Na2Se3Si [Cmc2_1]
functional: PBEsol
mean electron effective mass: 0.29 m_e

C10H6F6N2O2 [P-1]
functional: SevenNet-0+D3(BJ) (machine-learned potential)
volume: 10.1 Å³/atom
experiment: volume 10.64 Å³/atom (294 K, diffraction)

CGaNbTi [P-6m2]
functional: HSEsol
volume: 13.5 Å³/atom

ordered Cd0.8Hg0.2O [I4/m]
functional: AM05
density of states within about 0.2 eV of the Fermi level: 0.172 states/eV per atom

TaW3Se8 [P-6m2]
functional: N12
density of states within about 0.4 eV of the Fermi level: 0.220 states/eV per atom

Al5As6Ga [Pmm2], (001) biaxial strain, ε = +2.4%
functional: PBEsol
lattice constant a: 4.116 Å
lattice constant b: 12.35 Å
lattice constant c: 5.528 Å
density: 3.867 g/cm³
mean distance to the nearest neighbour: 2.478 Å
shortest distance from Al to its first shell of neighbours: 2.476 Å

GaIn4Sn3Zr8 [I4/mmm]
functional: LAK
remark: doubtful
density of states within about 0.4 eV of the Fermi level: 0.534 states/eV per atom

eta-AuSn4 [Ccce]
functional: HISS
volume: 25.0 Å³/atom
experiment: AuSn4 (Aea2): volume 24.84 Å³/atom (diffraction)

ordered In0.25Ga0.75As0.5Sb0.5 [Pmm2]
functional: PET-OMat-S (machine-learned potential)
bulk modulus: 48 GPa

Cs2RbAsF6 [Fm-3m]
functional: PBEsol
lattice constant a: 9.388 Å
density: 4.336 g/cm³
mean distance to the nearest neighbour: 2.369 Å

10H-ZnS [P63mc], +0.75% shear strain between [11-20] and [1-100]
functional: PET-OMAD-S (machine-learned potential)
energy relative to the unstrained cell: 0.114 meV/atom
shear stress: 0.255 GPa

copper(I) tetracyanoborate [P-43m], (110) biaxial strain, ε = +1%
functional: r²SCAN
volume: 15.7 Å³/atom

Au3Co2Cu3 [P2/m]
functional: PBEsol
volume: 13.5 Å³/atom

GaInO3 [P6_1], ε_[0001] = -1%, uniaxial
functional: HSE06
volume: 16.0 Å³/atom
experiment: unstrained GaInO3 (P63/mmc): volume 11.42 Å³/atom (diffraction)

Mg2P2Pd5 [P4/mmm]
functional: HSE06
density of states within about 0.2 eV of the Fermi level: 0.171 states/eV per atom

AgCd2Cu3Se4Si2Te4 [C2], with the lattice vectors of Cu3AgCd2Si2S4Te4
functional: PBEsol
hole mass (harmonic mean over directions): 0.212 m_e

xenon [Im-3m]
functional: GW (G₀W₀@HSE06)
calculated band gap: 9.89 eV
experiment: Xe (fcc, Fm-3m): band gap 9.3 eV

ordered GaP0.2As0.4Sb0.4 [I-4m2]
functional: r²SCAN
transverse speed of sound in a polycrystal: 2.836 km/s
elastic Debye temperature: 321.9 K

barium titanium selenide [I4/mcm]
functional: PET-MAD-S 1.6 (machine-learned potential)
volume: 25.8 Å³/atom

NiAs-type scandium monotelluride, (10-10) biaxial strain, ε = -1.5%
functional: LAK
remark: doubtful
mean Fermi velocity: 2.768 10⁵ m/s

ordered MgZr0.5Ti0.5O3 [R3], (11-20) biaxial strain, ε = +2%
functional: HSE06
calculated smallest direct gap: 5.345 eV
median energy of the optical transitions: 9.102 eV

Fr2H4Pd [I4/mmm]
functional: HSE06
bulk modulus: 11 GPa

scheelite-type CaMoO4 [I41/a], +2.25% shear strain between [110] and [001]
functional: evGW0@r²SCAN
calculated smallest direct gap: 6.097 eV
experiment: unstrained CaMoO4 (tetragonal scheelite, I41/a): band gap 3.79 eV (powder, UV-vis diffuse reflectance)

Cu2GePSc [I4mm], with the lattice vectors of YCu2GeP
functional: HSE06
calculated band gap: 0.00 eV